At the r2SCAN level, Cu5SbSiS7 in P1 shows a magnetic moment of 0.00 μB per atom.

At the r2SCAN level, TaHfGdO<sub>6</sub> in No. 14 shows a density of 8.93 g/cm³, an energy above competing phases of 31 meV/atom and a cohesive energy of 7.51 eV/atom.

According to derived from HSE06, and from the study of self-trapping (r2SCAN+rVV10, with the carrier's self-interaction removed), with any spin-orbit correction, K4SiSe2S2 in P21212 has a calculated band gap, with any spin-orbit shift, less the depth of the self-trapped hole's level of 2.21 eV.

At the r2SCAN level, AlLiP<sub>4</sub> in No. 76 shows a shear modulus of 30 GPa and a Young's modulus of 78 GPa.

At the r2SCAN level, the (01-12) surface of delafossite YCuO2 in R-3m shows an ionization energy of 4.57 eV.

At the r2SCAN level, interstitial H in TaGeAs in C2/m shows a binding energy of one added H atom of -0.20 eV, a volume that one added H atom takes up of 1.6 Å³ and a change of the cell's net moment with one H atom added of 0.00 μB.

At the r2SCAN level, Cd<sub>3</sub>PbSi<sub>2</sub>O<sub>9</sub> in No. 14 shows a volume of 12.9 Å³ per atom.

At the r2SCAN+rVV10 level, SnHgAg<sub>2</sub>Te<sub>4</sub> in No. 111 shows a bulk modulus of 44 GPa.

According to the study of a defect in DD-RSH-CAM (with r2SCAN+rVV10's lattice and size correction), the N<sub>O</sub> defect in lutetium oxyselenide in No. 194 has a defect's donor level by DD-RSH-CAM, below the conduction-band bottom of 3.38 eV, a defect's acceptor level by DD-RSH-CAM, above the valence-band top of 0.51 eV and a defect's deepest level by DD-RSH-CAM, from the nearer band edge of 0.51 eV.

According to r2SCAN, SnInBr<sub>4</sub> in No. 12 has a shear modulus of 5 GPa and a Young's modulus of 13 GPa.

According to r2SCAN+rVV10, a neutral Pr vacancy in Pr3CBr5 in C2/m (Pr-rich) has a formation energy of 3.27 eV.

At the r2SCAN level, AuTi<sub>2</sub> in No. 139 shows a shear modulus of 59 GPa and a Young's modulus of 157 GPa.

At the HSEsol level, AuAgNa<sub>2</sub>O<sub>2</sub> in No. 69 shows a volume of 16.7 Å³ per atom.

At the r2SCAN level, Zn<sub>2</sub>La<sub>4</sub>CsGeAsO<sub>5</sub> in No. 10 shows a volume of 20.5 Å³ per atom.

At the r2SCAN level, OsReNb<sub>3</sub> in No. 166 shows a shear modulus of 126 GPa and a Young's modulus of 325 GPa.

According to r2SCAN, Heusler Pd2MnSb in Fm-3m has a largest atomic moment of 4.27 μB, a magnetisation of 0.79 T, a size of the spin polarisation at Fermi level of 9 % and a lead of parallel spins over the best other order of 25 meV per magnetic atom. When Pd2MnSb (Fm-3m) is measured, the ordered moment is 4.4 μB (for Mn, magnetic and neutron diffraction study) and the saturation moment per atom is 1.1 μB (L2_1 Heusler).